BaVO2H [No. 123] by PBEsol → cell parameter a 3.921 angstrom, c 3.933 angstrom, density 6.076 g/cm3, average nearest-neighbour interatomic distance 2.124 angstrom
Ba2HfSe4 [No. 11] by HSE06 → cell parameter a 7.468 angstrom, b-axis lattice constant 7.302 angstrom, c 9.164 angstrom, density 5.391 g/cm3, average nearest-neighbour interatomic distance 2.712 angstrom, interaxial angle β in the conventional cell 108.6 deg
Ta4NbC4 [No. 87] by r2SCAN → cell parameter a 7.000 angstrom, c 4.481 angstrom, density 13.08 g/cm3, average nearest-neighbour interatomic distance 2.140 angstrom
NbSn4S8Se2 [No. 156] by r2SCAN+rVV10 → cell parameter a 3.637 angstrom, c 29.99 angstrom, density 4.746 g/cm3, average nearest-neighbour interatomic distance 2.571 angstrom, shortest Se nearest-neighbour distance 2.642 angstrom, longest Se bond length in the first coordination shell 2.660 angstrom
As2Se3, sheet by r2SCAN → cell parameter a 3.731 angstrom, b-axis lattice constant 9.716 angstrom, average nearest-neighbour interatomic distance 2.467 angstrom, vertical distance between the top and bottom atoms 5.936 angstrom, shortest Se nearest-neighbour distance 2.404 angstrom, longest Se bond length in the first coordination shell 2.895 angstrom
C8H8ClNO6 [No. 2], at 4 GPa by HSE06+D3 → cell parameter a 4.627 angstrom, b-axis lattice constant 7.967 angstrom, c 11.67 angstrom, density 2.022 g/cm3, average nearest-neighbour interatomic distance 1.162 angstrom, shortest H nearest-neighbour distance 0.988 angstrom
In2SnGeGa2Se6 [No. 38] by r2SCAN → cell parameter a 5.694 angstrom, b-axis lattice constant 5.686 angstrom, c 17.70 angstrom, density 5.995 g/cm3, average nearest-neighbour interatomic distance 2.770 angstrom, shortest In nearest-neighbour distance 2.845 angstrom
Ag3PO4 [No. 121] by r2SCAN → cell parameter a 4.869 angstrom, c 9.633 angstrom, density 6.086 g/cm3, average nearest-neighbour interatomic distance 1.844 angstrom [measured: Ag3PO4 (P-43n): density 6.37 g/cm³]
Ti3Co7 [No. 12], at 5 GPa by r2SCAN → cell parameter a 12.96 angstrom, b-axis lattice constant 3.577 angstrom, c 4.980 angstrom, density 8.235 g/cm3, average nearest-neighbour interatomic distance 2.428 angstrom, shortest Ti nearest-neighbour distance 2.373 angstrom
C26H17F2NO4 [No. 2] by rVV10 → cell parameter a 9.191 angstrom, b-axis lattice constant 9.338 angstrom, c 12.13 angstrom, density 1.526 g/cm3, average nearest-neighbour interatomic distance 1.177 angstrom [measured: a = 9.309, b = 9.593, c = 12.074 Å (single crystal, 173 K, single-crystal X-ray diffraction, on the paper's own axes)]
SnS2, sheet by r2SCAN → cell parameter a 3.670 angstrom, average nearest-neighbour interatomic distance 2.574 angstrom, vertical distance between the top and bottom atoms 2.925 angstrom, shortest Sn nearest-neighbour distance 2.574 angstrom, longest Sn bond length in the first coordination shell 2.574 angstrom
Na2BrI [R-3m] by HSE06 → cell parameter a 4.406 angstrom, c 21.59 angstrom, density 3.469 g/cm3, average nearest-neighbour interatomic distance 3.080 angstrom